First-principles data

GGA-PBEsol gives rhombohedral KLiO₈I₂ in R3̄m, No. 166 (external pressure of 5 GPa) a mean atomic volume of 13.7 A^3/atom. optB88-vdW predicts that tetragonal BaO2 in I4/mmm (+1% uniaxial strain along [100]) has a mean atomic volume of 17.0 A^3/atom. In the lab, unstrained BaO2 (I4/mmm) shows a volume of 16.52 Å³/atom (diffraction). GGA-PBEsol gives Sr2HfTiO6 in Pmm2 an effective mass of electrons of 1.49 m_e. rev-vdW-DF2 gives hexagonal Ti₂WMoTe₈ in P6̄m2, No. 187 (+0.8% strain applied along the [11̄00] axis) an avg. transverse strain εT of -0.186 %. GGA-PBE predicts that tetragonal MoCrB₂ in I4₁md, No. 109 has a DOS within ~0.2 eV of EF of 0.487 states/eV per atom. GGA-PBEsol gives tetragonal BaPbTi₂O₆ in I4mm, No. 107 (under biaxial strain of +1.6% in the (001) plane, other dimensions fixed) an average nearest-neighbor distance ⟨dNN⟩ of 2.050 Å, a distance from barium to the closest atom in its first coordination shell of 2.770 Å and a longest Ba–X distance (X = first-shell neighbor) of 2.971 Å. GW (G0W0@PBE) predicts that rhombohedral NaAsF₄ in R3̄m, No. 166 has a computed minimum direct band gap of 5.996 eV. GGA-PBEsol predicts that a 2D form of CdBrI (biaxial in-plane strain ε = -0.8%) has a strain energy per atom of 1.009 meV per atom and an average in-plane stress (tensile positive) of -0.310 N/m. LAK gives rock-salt ScN in Fm3̄m, No. 225 (under biaxial strain of +3.6% in the (001) plane, other dimensions fixed) a computed minimum direct band gap of 1.594 eV. As measured, unstrained ScN (rock-salt, Fm-3m) has a smallest direct gap of 2.1 eV. GGA-PBEsol predicts that monoclinic CaZn₃O₄ in Cm, No. 8 has a density ρ of 4.776 g/cm³, an average nearest-neighbor distance ⟨dNN⟩ of 1.995 Å, a cell length a of 12.13 Å, a unit cell dimension b of 3.373 Å, a cell length c of 5.772 Å and a conventional unit-cell parameter β of 117.8 degrees. PBE+rVV10L gives a 2D form of SnSSe (remark: doubtful) an electron affinity of 5.43 eV. r²SCAN predicts that rhombohedral CsKH₆SnO₆ in R3, No. 146 has a mean atomic volume of 11.7 A^3/atom. GGA-PBE gives tetragonal Mg₃Zn₂O₅ in I4/mmm, No. 139 (external pressure of 20 GPa) a computed minimum direct band gap of 3.668 eV. LDA predicts that TaMo3S8 in Pmm2 (remark: doubtful: it includes the strain energy of another functional's geometry) has a formation energy per atom of -1.12 eV atom⁻¹. PW91 predicts that δ-MoN in P63mc (started as P63mc) (remark: doubtful: it includes the strain energy of another functional's geometry) has a formation energy per atom of -0.45 eV atom⁻¹. Experiment gives MoN (phase not stated) a formation enthalpy of -17 kcal/mol, or -0.369 eV/atom. GGA-PBEsol predicts that GaSc2B3Sb6 in P3m1 has a DOS within ~0.4 eV of EF of 0.685 states/eV per atom. LDA gives cubic Cs₂SnI₆ in Fm3̄m, No. 225 a mean atomic volume of 40.1 A^3/atom. Measurements on it find a volume of 43.67 Å³/atom (293 K, diffraction). GGA-PBEsol predicts that orthorhombic CdCuSSe in Pmm2, No. 25 has a DOS within ~0.2 eV of EF of 0.684 states/eV per atom and an average vF of 3.314 10⁵ m/s. r²SCAN gives rhombohedral TaZrSi₂ in R3̄m, No. 166 ((0001) biaxial strain, ε = -1%) a mean atomic volume of 18.0 A^3/atom. MACE-MPA-0 (machine-learned potential) predicts that rhombohedral IrNi₃Si₈ in R3̄m, No. 166 has an elastic modulus C44 of 45.33 GPa, a νH of 0.382, a longitudinal sound speed in the polycrystalline material of 6.133 km/s, a vt (polycrystal) of 2.684 km/s and an elastic-constant Debye temperature TD of 374.3 K. PET-MAD-S 1.6 (machine-learned potential) predicts that monoclinic In₃GaP₄ in Cm, No. 8 has a B0 of 67 GPa. GGA-PBE predicts that hexagonal MgNi₆Ge₆ in P6/mmm, No. 191 has a maximum spin magnetic moment on a single atom of 0.000 μ_B. HSE06@PBE gives cubic perovskite CsPbBr₃ (+2.4% strain applied along the [110] axis) a computed minimum direct band gap of 2.336 eV. PBE+U predicts that rhombohedral CoNiTi₂O₆ in R3, No. 146 has a mean atomic volume of 10.5 A^3/atom. B3LYP gives InScS3 in P63/mmc a computed band gap of 2.31 eV. r²SCAN+D3(BJ) predicts that rhombohedral Ca₂N in R3̄m, No. 166 has a mean atomic volume of 23.6 A^3/atom. Measurements on it find a volume of 24.02 Å³/atom (298 K, diffraction). PBE+U gives monoclinic Cs₃LaV₂O₈ in P2₁/m, No. 11 a cell length a of 8.405 Å, a unit cell dimension b of 6.289 Å, a cell length c of 10.46 Å and a conventional unit-cell parameter β of 90.90 degrees. MS2 gives cubic CaZrO₃ in Pm3̄m, No. 221 an effective mass of electrons of 0.52 m_e. LDA gives cubic CsTe₂O₆ in Fd3̄m, No. 227 (at the lattice parameters of CsSe₂O₆) a DOS within ~0.4 eV of EF of 0.094 states/eV per atom. PBE+D3(BJ)+U predicts that orthorhombic Mg₇PbSe₆Te₂ in Amm2, No. 38 has a computed band gap of 1.84 eV. MACE-MPA-0 (machine-learned potential) gives monoclinic LaYScBiO₆ in Pm, No. 6 (remark: without LO-TO splitting) an ω_max(Γ) of 583 cm-1. GGA-PBEsol predicts that trigonal Cu₂SSe in P3m1, No. 156 (under biaxial strain of +2% in the (0001) plane, other dimensions fixed) has an average nearest-neighbor distance ⟨dNN⟩ of 2.297 Å, a distance from selenium to the closest atom in its first coordination shell of 2.269 Å and a longest Se–X distance (X = first-shell neighbor) of 2.404 Å.